Calculated properties

Compound	Space group	System	Functional	Remark	Result	experiment
trigonal Ga6P2AsSb3	P3m1	-	SevenNet-l3i5 (machine-learned potential)	-	Hill shear modulus 24.12 GPa; Young's modulus (Voigt–Reuss–Hill average) 62.39 GPa; single-crystal elastic constant C11 83.21 GPa; single-crystal elastic constant C12 35.05 GPa; single-crystal elastic constant C13 30.71 GPa; single-crystal elastic constant C33 93.92 GPa	-
tetragonal Fe3CoMnNi	P4mm	-0.8% isotropic strain within the (001) plane	optB86b-vdW	-	DOS near E_F (about ±0.2 eV) 1.392 states/eV per atom; spin polarization near E_F -27.07 %; largest atomic spin magnetic moment 2.667 μ_B	-
tetragonal PtS	P42/m	-	PET-OMAD-S (machine-learned potential)	-	mean atomic volume 16.8 Å³/atom	PtS (P42/mmc): volume 18.36 Å³/atom (diffraction)
cubic ReSTe	F-43m	(111) biaxial strain, ε_∥ = +3%, ε_⊥ = 0	r2SCAN	doubtful	strain-induced change in total energy 21.43 meV/atom	-
tetragonal TaF4	I4/mmm	-	LDA	-	DOS near E_F (about ±0.2 eV) 0.522 states/eV per atom; Hill shear modulus 48.30 GPa; Young's modulus (Voigt–Reuss–Hill average) 121.0 GPa; single-crystal elastic constant C11 421.6 GPa; single-crystal elastic constant C12 7.28 GPa; single-crystal elastic constant C13 4.66 GPa	-
monoclinic Ta5S8	C2/m	under 4.5 GPa	r²SCAN+D3(BJ)	-	DOS near E_F (about ±0.4 eV) 0.301 states/eV per atom	-
rhombohedral In2Al5As4Sb3	R3m	-	PET-OMat-S (machine-learned potential)	without LO-TO splitting	highest phonon wavenumber at q = 0 (without LO–TO splitting) 357 cm⁻¹	-
monoclinic PdAuCu3	C2/c	strained +3% in shear between [010] and [100]	SG4	-	DOS near E_F (about ±0.2 eV) 0.315 states/eV per atom	-
tetragonal AgAl3P2Se2	P-4m2	constrained to the AgAl3As2Se2 lattice	HLE17	-	electron effective mass 0.21 m₀	-
orthorhombic NaCuSe	Cmme	-	r2SCAN	doubtful: it relaxed to a cell whose proportions differ from the given one's by over 8%	strong optical absorption onset E_onset at 10 μm⁻¹ 3.229 eV; reflectance at 589 nm 17.03 %; refractive index at a wavelength of 589 nm 2.405; extinction coefficient at 589 nm 0.000; refractive index at a wavelength of 193 nm 1.559; extinction coefficient at 193 nm 1.516	-
pyrochlore Y2Ru2O7	-	(001) biaxial strain, ε_∥ = -3%, ε_⊥ = 0	r2SCAN	-	mean nearest-neighbour distance 2.020 Å; shortest center-to-vertex distance in the O coordination polyhedron 1.967 Å; maximum distance from O to its first-shell neighbors 2.157 Å	-
RuPt3Al4	P4/mmm	-	PBEsol	without LO-TO splitting	highest phonon wavenumber at q = 0 (without LO–TO splitting) 379 cm⁻¹	-
tetragonal Zn2HfSe4	I-42m	-	evGW0@PBEsol	-	calculated minimum direct band gap 3.008 eV	-
Pt5ZnSi	P4/mmm	-	r²SCAN+SOC	-	calculated energy gap 0.00 eV	-
tetragonal HfCr4In3	P4/mmm	-	PET-OMat-S (machine-learned potential)	-	E_form 0.32 eV/atom	-
Sc2PAlO6	R3	on the lattice of Sc2VAlO6	r2SCAN	-	calculated minimum direct band gap 3.074 eV	-
rhombohedral ordered AlP0.2Sb0.8	R3m	+0.5% isotropic strain within the (0001) plane	r2SCAN	-	electron effective mass 0.18 m₀	-
tetragonal Rb2CaCl2Br2	I4/mmm	-	HSE06	-	calculated minimum direct band gap 5.840 eV	-
orthorhombic ZrSe3	Cmcm	under 4 GPa	HSE06+D3(BJ)	-	calculated minimum direct band gap 0.878 eV	-
trigonal SrLaPt2P2	P-3m1	-	r2SCAN	-	unit cell dimension a 4.171 Å; c 8.610 Å; ρ_calc 8.689 g/cm3; mean nearest-neighbour distance 2.679 Å; shortest center-to-vertex distance in the Sr coordination polyhedron 3.269 Å; maximum distance from Sr to its first-shell neighbors 3.286 Å	-
rhombohedral YInCO	R-3m	-	SCAN+rVV10	-	mean atomic volume 15.5 Å³/atom	-
RbZn2Br5	C2	-	HSE06	-	E_form -1.33 eV/atom	-
hexagonal UHg2	P6/mmm	+1.2% isotropic strain within the (0001) plane	PBEsol+SOC	-	total magnetic moment per atom 0.99 μ_B/atom	-
C4H9NSe3	P212121	-	HSE06+D3	-	ρ_calc 2.212 g/cm3; mean nearest-neighbour distance 1.232 Å; unit cell dimension a 6.391 Å; b lattice parameter 8.343 Å; c 17.35 Å; average distance from the Se site to its first coordination shell 1.696 Å	-
monoclinic Au7In2Ga2	C2/m	-0.5% isotropic strain within the (001) plane	r2SCAN	-	DOS near E_F (about ±0.4 eV) 0.272 states/eV per atom	-
LaYO3	R-3	R-3 order with 50% unlike pairs	r2SCAN	doubtful: a label or description may not fit the structure that was computed	energy per atom referenced to the R-3-ordered phase with 61% unlike pairs 29.56 meV/atom	-
tetragonal Sc2GaAlN4	I-4	under uniaxial strain of -1.5% in the [110] direction	HSE06	-	calculated energy gap 3.97 eV	-
Ta4SnC2As	P-6m2	+2.4% biaxial strain in the (0001) plane	HSE06	-	mean atomic volume 15.2 Å³/atom	-
tetragonal Cu2SiSe4	I-42m	+1.6% isotropic strain within the (110) plane	r2SCAN	-	DOS near E_F (about ±0.2 eV) 0.810 states/eV per atom; strain-induced change in total energy 2.126 meV/atom; average of the two in-plane principal stresses (tension taken as positive) 1.070 GPa	-
monoclinic Sr2CaBr6	C2/m	under uniaxial strain of +1.5% in the [001] direction	HSE06+D3	-	calculated energy gap 5.47 eV	-
monoclinic Mo5Ni2	C2/m	under 6 GPa	PBEsol	-	DOS near E_F (about ±0.2 eV) 0.809 states/eV per atom	-
Ga2Mg5Bi	I4/mmm	-	PBEsol	-	mean atomic volume 21.5 Å³/atom	-